Within r²SCAN shifted to the HSE06 gap, rosiaite (PbSb2O6) is found to have a refractive index in the long-wavelength limit of 1.99, an electronic part of the relative permittivity (ε_el) of 3.95, an index of refraction at 589 nm of 2.04, a long-wavelength Δn of 0.005, a 589 nm birefringence of 0.003 and an Abbe number V_d of 26. Experiment gives it a refractive index of 1.92 (at 589 nm, along c, immersion in Cargille liquids).

Within r²SCAN+rVV10, C12H14CdCl4N2 [P21/c] is found to have a hole effective mass at 10 degrees from the crystallographic c direction of 12 mₑ, an effective mass of holes at 10° to the bc-plane normal of 27 mₑ and a b-axis hole effective mass of 45 mₑ.

CoAgSn4 [C2/c] was studied in r²SCAN, where its ρλ figure of merit along the worst transport axis equals 28.1 ×10⁻¹⁶ Ω m² and its current spin polarization equals 27 %.

ZrNiIrSn [F-43m] was studied in r²SCAN, where its atomic volume equals 16.6 Å^3/atom.

Within r²SCAN, BaAg2Bi2O6 [C2/m] is found to have a percentage of solar radiation absorbed by an opaque slab of 80 %, a daylight transmittance of a 10 nm film of 82 %, a bandwidth of hyperbolic dispersion of 0.50 eV and an absorptive part ε_2 of the interband dielectric function averaged from 800 to 2500 nm of 5.1.

Within r²SCAN, Eu6UO12 [R-3] is found to have a size of the spin moment per europium atom with spin-orbit interaction included of 5.93 μB and a total spin moment (SOC included) of 35.86 μB per formula unit.

Rh2Al9 [P21/c] was studied in r²SCAN, where its L* (CIELAB colour) equals 81, its a* equals 1, its yellowness (b*) equals -4 and its CIELAB chroma equals 4.

Within r²SCAN, Sr3PdSn3Ge2 [P-62m] is found to have an electric field gradient V_zz at Sr of -1.39 ×10²¹ V/m², a η_Q(Sr) of 0.75, an unsigned quadrupole coupling constant (QCC) of Sr of 10.3 MHz, a highest zero-field quadrupole resonance frequency of the Sr nuclei of 1.63 MHz, an electric field gradient V_zz at Pd of 0.88 ×10²¹ V/m² and a η_Q(Pd) of 0.00.

Within r²SCAN+U, CaYFe2O6 [Pmn21] is found to have an electric field gradient V_zz at Ca of -2.12 ×10²¹ V/m², a η_Q(Ca) of 0.53, an unsigned quadrupole coupling constant (QCC) of Ca of 2.09 MHz, a highest zero-field quadrupole resonance frequency of the Ca nuclei of 0.434 MHz, an electric field gradient V_zz at Y of -5.70 ×10²¹ V/m² and a η_Q(Y) of 0.21.

Within r²SCAN+rVV10, GaSiSe [R-3m] is found to have an elastic constant C11 of 125 GPa, an elastic constant C12 of 34.0 GPa, an elastic constant C13 of 12.9 GPa, an elastic constant C33 of 45.6 GPa, an elastic constant C44 of 13.3 GPa and an elastic constant C14 of -1.0 GPa.

Within r²SCAN, La2Pd3PtSn2 [P3m1] is found to have an absorptive part of the interband relative permittivity at 3 eV of 11 and an absorptive part of the interband relative permittivity at 5 eV of 8.5.

Within r²SCAN, ordered K1.5Li0.5ZnH4 [P-3m1] is found to have an electric field gradient V_zz at Li of -0.015 ×10²¹ V/m², a η_Q(Li) of 0.00, an unsigned quadrupole coupling constant (QCC) of Li of 0.015 MHz, a highest zero-field quadrupole resonance frequency of the Li nuclei of 0.007 MHz, an electric field gradient V_zz at Zn of -4.04 ×10²¹ V/m² and a η_Q(Zn) of 0.00.

Within r²SCAN, TiCuAuZn [F-43m] is found to have a nearest-neighbour Cu–Zn distance of 2.67 Å, a nearest-neighbour Ti–Au distance of 2.67 Å and a nearest-neighbour Ti–Cu distance of 2.67 Å.

AlSnSbO6 [P-31c] was studied in r²SCAN, where its electric field gradient V_zz at Sb equals 4.24 ×10²¹ V/m², its η_Q(Sb) equals 0.00, its unsigned quadrupole coupling constant (QCC) of Sb equals 55.7 MHz, its highest zero-field quadrupole resonance frequency of the Sb nuclei equals 16.7 MHz, its electric field gradient V_zz at O equals -10.6 ×10²¹ V/m² and its η_Q(O) equals 0.77.

Within r²SCAN, V5As [Cmmm] is found to have an unscreened Drude plasma energy of 3.31 eV, a minimum Drude plasma frequency over polarization directions of 3.10 eV, a lowest plasmon energy of 21.14 eV, a percentage of solar radiation absorbed by an opaque slab of 40 %, a daylight transmittance of a 10 nm film of 19 % and a bandwidth of hyperbolic dispersion of 0.00 eV.

La6CoZnIn2 [R-3] was studied in r²SCAN, where its unsigned quadrupole coupling constant (QCC) of Co equals 1.52 MHz, its highest zero-field quadrupole resonance frequency of the Co nuclei equals 0.325 MHz, its electric field gradient V_zz at Zn equals 5.13 ×10²¹ V/m², its η_Q(Zn) equals 0.00, its unsigned quadrupole coupling constant (QCC) of Zn equals 15.1 MHz and its highest zero-field quadrupole resonance frequency of the Zn nuclei equals 4.54 MHz.

Ag5CrBr8 [Cmmm] was studied in HSE06, where its computed E_g equals 1.70 eV.

Within r²SCAN+rVV10, C26H24Cd2N6O14 [P-1] is found to have an elastic constant C24 of -5.6 GPa, an elastic constant C25 of 2.1 GPa, an elastic constant C26 of 10.5 GPa, an elastic constant C34 of -2.6 GPa, an elastic constant C35 of 4.0 GPa and an elastic constant C36 of 2.5 GPa.

Within r²SCAN, Y2CuAuSn2 [Pm] is found to have a number of electrons in occupied 4d states per Y atom of 2.2, a DOS-weighted average of E − E_F over occupied Y 4d states of -2.59 eV, a number of electrons in occupied 3d states per Cu atom of 9.7, a DOS-weighted average of E − E_F over occupied Cu 3d states of -3.58 eV, a number of electrons in occupied 5d states per Au atom of 9.5 and a DOS-weighted average of E − E_F over occupied Au 5d states of -5.46 eV.

PbPuO4 [Pbcm] was studied in r²SCAN+U, where its ΔE_f equals -2.23 eV atom⁻¹.

Within r²SCAN+U, Cs2LiNpI6 [R-3m] is found to have a computed minimum direct band gap of 2.67 eV and a computed E_g (with SOC) of 2.61 eV.

Sr2MgPt3Ge4 [P-4m2] was studied in r²SCAN, where its unscreened Drude plasma energy equals 4.77 eV, its minimum Drude plasma frequency over polarization directions equals 3.84 eV, its lowest plasmon energy equals 13.54 eV, its quasi-static Q_LSPR (−ε_1/ε_2) at 633 nm equals 0.60, its percentage of solar radiation absorbed by an opaque slab equals 39 % and its daylight transmittance of a 10 nm film equals 41 %.

Within r²SCAN+rVV10, Ba6SbS2Cl3 [C2/m] is found to have a reflectance at 450 nm of 14 %, a reflectance at 550 nm of 14 %, a reflectance at 633 nm of 8 % and a reflectance at 650 nm of 7 %.

K2InBiO [P21/m] was studied in r²SCAN shifted to the HSE06 gap + spin-orbit coupling, where its refractive index in the long-wavelength limit equals 3.02, its electronic part of the relative permittivity (ε_el) equals 9.12, its index of refraction at 589 nm equals 2.57, its long-wavelength Δn equals 1.296, its 589 nm birefringence equals 0.837 and its energy at which direct absorption first reaches 1 per micrometre equals 0.51 eV.